SevenNet-l3i5 (machine-learned potential) run on ilmenite-type zinc tin trioxide finished: min. optical phonon freq. at Γ (imag. as negative) = 102.6 cm⁻¹
DFT (r2SCAN) run on β-niobium subnitride finished: a = 5.300 angstrom, c = 4.982 angstrom, calculated density = 8.213 g cm⁻³, mean distance to the closest neighbouring atom = 2.160 angstrom, average nearest-neighbor distance around N (CN = 6) = 2.163 angstrom [lab value: a = 5.267, c = 4.987 Å; Nb2N (hexagonal close-packed, P63/mmc): density = 8.31 g/cm³]
DFT (PBEsol) run on TaLaN2Se (P4mm, No. 99) (remark: without LO-TO splitting) finished: highest Γ-point phonon frequency = 580 cm⁻¹
MS1 run on NiCrO3 (R-3, No. 148) finished: net spin moment = 0.0 μ_B/atom
DFT (PBEsol) run on InY2S (R-3m, No. 166), using the Sc2InS cell parameters finished: average DOS within approximately ±0.2 eV of the Fermi level = 0.494 states/eV per atom, ħω_p (directional average) = 4.027 eV, intraband plasma frequency ωp (E ∥ ab) = 4.230 eV, free-carrier plasma energy in the c direction = 3.590 eV, direction-averaged ρλ = 16.71 10⁻¹⁶ Ω m², in-plane ρλ product = 15.45 10⁻¹⁶ Ω m²
DFT (r2SCAN) run on NiCuAl (Amm2) finished: volume = 14 A^3/atom
evGW0@r²SCAN run on wurtzite beryllium telluride, (11-20) plane strained biaxially by -0.75% finished: computed Eg (direct) = 3.992 eV [lab value: unstrained BeTe (zinc blende, F-43m): smallest direct gap = 4.1 eV (300 K, optical reflection)]
DFT (r2SCAN) run on Sr2MnO3 (Immm) finished: min. optical phonon freq. at Γ (imag. as negative) = 125.0 cm⁻¹